HSE06 run on LuCoC2 in Amm2 finished: Debye temperature = 495 K [measured: Debye temperature = 444 K (orthorhombic CeNiC2-type, calorimetric, low temperature specific heat)]
rVV10 run on MgCr2O4 in Cmcm finished: volume = 9.6 Å³ per atom [measured: MgCr2O4 (Fd-3m): volume = 10.33 Å³/atom (diffraction)]
AM05 run on fcc iridium finished: lattice constant a = 3.819 Å [measured: a = 3.83 Å]
AM05 run on vacancy-ordered double perovskite cesium tellurium iodide finished: calculated least direct gap = 1.78 eV
vdW-DF-cx run on barium orthovanadate (Ba3V2O8) in R-3m (remark: without LO-TO splitting) finished: top optical phonon = 854 cm⁻¹
revTPSS run on hexagonal vanadium disilicide finished: spin moment of V = 0.00 μB
optB88-vdW run on cubic barium stannate in Pm-3m finished: longitudinal speed of sound = 6.17 km/s, transverse speed of sound = 3.66 km/s, Debye temperature = 496 K [measured: longitudinal speed of sound = 6373 m/s (ceramic, 95% dense, ultrasonic pulse-echo), transverse speed of sound = 3814 m/s (cubic, ceramic, about 95% dense, ultrasonic pulse-echo), Debye temperature = 497 K (cubic, single crystal, calorimetric)]
B3LYP run on Cs2Hg3I8 in Cm (remark: it relaxed far from the starting structure) finished: calculated least direct gap = 3.10 eV
LAK run on zirconium silicon sulfide (ZrSiS) in P4/nmm (remark: without LO-TO splitting) finished: top optical phonon = 344 cm⁻¹ [measured: highest zone-centre phonon = 347 cm⁻¹ (tetragonal PbFCl-type, single crystal, 300 K, Raman spectroscopy)]
r2SCAN+D3 run on Ag2MoO4 in Fd-3m (remark: D3 may have made this false; the highest polar mode's) finished: TO phonon at Γ = 789 cm⁻¹
BLYP run on thorium dioxide (ThO2) in Fm-3m finished: isotropic shear modulus = 82.2 GPa, isotropic Young's modulus = 213 GPa, isotropic Poisson's ratio = 0.298, elastic constant C11 = 336 GPa, elastic constant C12 = 95.7 GPa, elastic constant C13 = 95.7 GPa [measured: shear modulus = 100.6 GPa (ceramic, pore-free), Young's modulus = 235 GPa (ceramic), Poisson's ratio = 0.28 (fluorite, 298 K), C11 = 367 GPa (cubic, single crystal, 298 K), C12 = 106 GPa (fluorite, single crystal)]
vdW-DF-cx run on dhcp La in P63/mmc finished: net moment = 0.00 μB per atom
AM05 run on CaMn2O4 in Pbcm finished: lattice constant a = 3.174 Å, lattice constant b = 9.841 Å, lattice constant c = 9.610 Å [measured: a = 3.158, b = 9.992, c = 9.674 Å (orthorhombic postspinel, 300 K, Pbcm setting, powder XRD, on the paper's own axes)]
revPBE+D3 run on fluorite-type cobalt disilicide finished: volume = 12.2 Å³ per atom [measured: volume = 12.87 Å³/atom (diffraction)]
revPBE run on RuIn3 in P4_2/mnm finished: lattice constant a = 7.132 Å, lattice constant c = 7.417 Å [measured: a = 7.003, c = 7.247 Å (diffraction)]
revPBE+D3 run on tetrahydroxydiboron (H4B2O4) in P2_1/c finished: volume = 9.1 Å³ per atom [measured: volume = 8.98 Å³/atom (273 K, diffraction)]